At the HSE06 level, Ge3Sn2SiN8 (Pm) shows a theoretical band-gap energy of 2.78 eV.

At the HSE06@PBE level, a (11-20) slab of CaFCl (P6<sub>3</sub>/mmc, hexagonal) (5.9 Å thick) shows a theoretical band-gap energy of 6.35 eV.

According to PBEsol, a (010) slab of SnGeS<sub>2</sub> (Cm, monoclinic) (7.8 Å thick) has a theoretical band-gap energy of 0.83 eV.

According to SCAN, SnGeO<sub>4</sub> (P2<sub>1</sub>/c, monoclinic) has a theoretical band-gap energy of 1.65 eV.

According to HSE06@PBE, Ge<sub>3</sub>Si<sub>3</sub>N<sub>8</sub> (Pm, monoclinic) has a theoretical band-gap energy of 4.82 eV.

According to RPBE, the (100) surface of Re2RuPtSi2 (Pmn21) (7.9 Å film) has a theoretical band-gap energy of 0.00 eV.

At the PBE0 level, TiHfO<sub>4</sub> (P2/c, monoclinic) shows a theoretical band-gap energy of 5.09 eV. Measurements on TiHfO4 (orthorhombic, Pbcn) find an optical gap of 3.42 eV (nanostructure, nanocrystalline sputtered film, allowed indirect transition, optical transmission).

At the r2SCAN+rVV10 level, a nanosheet of W<sub>2</sub>S<sub>3</sub>Se (Cm, monoclinic) (layer count 3) shows a theoretical band-gap energy of 0.79 eV.

At the PBEsol level, a (11-20) slab of TiZrN<sub>2</sub> (P-6m2, hexagonal) (7.6 Å thick) shows a theoretical band-gap energy of 0.00 eV.

At the HSEsol level, Pd<sub>2</sub>AsPBr<sub>2</sub> (P2<sub>1</sub>, monoclinic) shows a theoretical band-gap energy of 0.54 eV.

At the PBEsol level, a (0001) film of Cu3Sn (about 9 Å thick) shows a theoretical band-gap energy of 0.00 eV.

At the PBEsol level, Cu<sub>6</sub>TeS<sub>2</sub>Se<sub>3</sub> (P3m1, trigonal) shows a theoretical band-gap energy of 0.00 eV.

According to HSE06@PBE, a (110) slab of SnBeP<sub>2</sub> (approximately 10 Å thick, indexed in the ordered unit cell, with Sb on the outermost P sites) has a theoretical band-gap energy of 0.86 eV.

According to PBEsol, a (100) slab of HgCd<sub>2</sub>F<sub>6</sub> (Immm, orthorhombic) (5.8 Å thick) has a theoretical band-gap energy of 1.96 eV.

According to SCAN, a (100) slab of HfCo<sub>2</sub>Si<sub>2</sub> (I4/mmm, tetragonal) (5.5 Å thick) has a theoretical band-gap energy of 0.00 eV.

At the HSE06 level, a (100) slab of SnPb<sub>2</sub>SeTe<sub>2</sub> (Imm2, orthorhombic) (6.7 Å thick) (remark: doubtful: the step to a band edge, which was taken from another method's bands, may not hold here) shows a theoretical band-gap energy of 0.24 eV.

According to PBEsol, a (010) slab of AlIn<sub>2</sub>As<sub>3</sub> (Imm2, orthorhombic) (12.6 Å thick) has a theoretical band-gap energy of 0.92 eV.

At the PBE level, a nanosheet of PtPdTe<sub>2</sub>S<sub>2</sub> shows a theoretical band-gap energy of 1.12 eV.

At the PW91 level, V<sub>2</sub>TiHfO<sub>8</sub> (C222, orthorhombic) shows a theoretical band-gap energy of 0.00 eV.

At the r2SCAN level, SnSi<sub>5</sub>N<sub>8</sub> (Pm, monoclinic) shows a theoretical band-gap energy of 3.56 eV.

At the r2SCAN+D3(BJ) level, a sheet of CdI2-type MgI2 (P-3m1) (3 layers) shows a theoretical band-gap energy of 4.22 eV.

According to HSE06@PBE, ferroelectric orthorhombic HfO<sub>2</sub> has a theoretical band-gap energy of 6.29 eV. Experiment gives HfO2 (phase not stated) a band gap of 5.68 eV.

At the HSE06@PBE level, a (010) slab of GaInS<sub>3</sub> (Cm, monoclinic) (5.8 Å thick) shows a theoretical band-gap energy of 2.97 eV. In experiments on bulk GaInS3 (P61), the band gap is 2.73 eV (imaging spectroscopic ellipsometry).

According to HSE06@PBE, SnSi4GeN8 (Pm) has a theoretical band-gap energy of 4.25 eV.

At the HSE06 level, a (001) slab of α-cristobalite SiO<sub>2</sub> (P4<sub>1</sub>2<sub>1</sub>2, tetragonal) (8.9 Å thick) shows a theoretical band-gap energy of 5.23 eV. Experimentally, bulk SiO2 (phase not stated) has a band gap of 9.0 eV (indirect).

According to r2SCAN, the (001) surface of PtGa (P213) (5.0 Å film) has a theoretical band-gap energy of 0.00 eV. Experiment gives bulk PtGa (B20, P213) a band gap of 0 eV (a metal, no gap).

According to HSE06@PBE, Mg<sub>3</sub>HgS<sub>2</sub>Se<sub>2</sub> (P3m1, trigonal) has a theoretical band-gap energy of 2.10 eV.

At the HSE06 level, a sheet of Y6I5Cl shows a theoretical band-gap energy of 0.00 eV.

According to HSE06+D3(BJ), zinc-blende HgSe (F-43m) has a theoretical band-gap energy of 0.00 eV. In the lab, it shows a band gap of 0.0 eV (zero-gap material).

According to PBEsol, a (10-10) slab of Ca<sub>2</sub>BaF<sub>6</sub> (P-3m1, trigonal) (3.5 Å thick) has a theoretical band-gap energy of 5.93 eV.

According to HSE06, YAuS<sub>2</sub> (P3m1, trigonal) has a theoretical band-gap energy of 0.89 eV.

At the PBEsol level, In<sub>2</sub>NAs (Pmn2<sub>1</sub>, orthorhombic) shows a theoretical band-gap energy of 0.00 eV.